Within RPBE, Cd2BiCl in R3m is found to have a volume of 39.8 Å³/atom.
Fe2MnNi2 in R-3m was studied in DFT-LDA (remark: doubtful: it includes the strain energy of another functional's geometry), where its energy of formation equals -0.01 eV/atom.
antimony selenide in Pnnm was studied in PBE+D3(BJ), where its energy of formation equals -0.23 eV/atom. In the lab, Sb2Se3 (Pnma) shows a formation enthalpy of -128 kJ/mol (at 298.15 K, by direct synthesis calorimetry).
ordered Mg2Hf0.5Ti0.5O4 in P2221 (+2.4% biaxial strain in the (001) plane, other dimensions held) was studied in DFT (PBEsol), where its energy relative to the unstrained cell equals 11.99 meV/atom and its mean in-plane stress, positive in tension equals 7.199 GPa.
Within PBE+D4, a sheet of In2S3 (on the lattice of Sb2S3) is found to have an ionization energy of 6.09 eV.
Within DFT (PBEsol), ScPb2TaO6 in Amm2 is found to have a volume of 13.6 Å³/atom.
Within HSE06@PBE, InBAlN3 in P21 (-1.2% uniaxial strain along [010]) is found to have a calculated smallest direct gap of 3.776 eV.
cubic PbZrO3 in Pm-3m was studied in PW91 (remark: doubtful), where its hole mass (harmonic mean over directions) equals 1.602 m_e.
Within DFT-LDA, a two-dimensional (2D) nanosheet of molybdenum diselenide is found to have an ionization energy of 5.58 eV.
Within r2SCAN meta-GGA, a two-dimensional (2D) nanosheet of ordered HfTe1.5S1.5 (+2% biaxial strain in its plane) is found to have an energy relative to the unstrained cell of 3.507 meV/atom and a mean in-plane stress, positive in tension of 1.110 N/m.
A two-dimensional (2D) nanosheet of germanium selenide was studied in HSE06 hybrid DFT, where its calculated smallest direct gap equals 3.298 eV.
cubic calcium titanate in Pm-3m was studied in SevenNet-0 (machine-learned potential), where its volume equals 11.8 Å³/atom. In the lab, CaTiO3 (Pnma) shows a volume of 11.17 Å³/atom (298 K, diffraction).